Ba2TaSnO6 (R-3m), superlattice period 2 + 2 by DFT (PBE) (remark: doubtful: it includes the strain energy of another functional's geometry) => E_f -2.64 eV atom⁻¹
Pt3Sn2TeS (R3m) by SCAN (remark: doubtful: it includes the strain energy of another functional's geometry) => E_f -0.28 eV atom⁻¹
Al2AsP (R3m), 2 + 2 superlattice by DFT (PBEsol) => Debye temperature Θ_D from the average sound velocity 442.7 K
WSSe, two-dimensional structure, parallel bilayer, S-on-W stacking by HSE06@PBE => theoretical electronic band gap 1.56 eV
HfZrN2 (C2/m) by PET-OMat-S (machine-learned potential) => mean atomic volume 11.9 Å^3/atom
ScBiSe2Te, two-dimensional structure, parallel bilayer, Te over a deeper Se site of the adjacent layer by PBE+D3(BJ) => unit-cell parameter a 4.040 Å, mean distance to the closest neighbouring atom 2.830 Å, thickness d from the bottommost to the topmost atom 16.55 Å, centre-to-centre interlayer spacing 9.706 Å
NbNi3 (Pmmn) by PW91 => N(E) within ~0.4 eV of E_F 0.695 states/eV per atom
CrNiAs (Pmm2) by DFT (PBEsol) => mean atomic volume 12.9 Å^3/atom; vs experiment: CrNiAs (P-62m): volume = 13.09 Å³/atom (diffraction)
K2TeCl6 (Fm-3m) by DFT (LDA) => m_e* 0.43 m0
InS, two-dimensional structure by revPBE => ionization energy 6.34 eV
CoCu (P4/nmm), 2 + 2 superlattice by DFT (PBE) => magnetic moment 0.78 Bohr magnetons per atom
CdF2, sheet, two layers, turned 180°, F over Cd by PBE+D3(BJ) => mean distance to the closest neighbouring atom 2.272 Å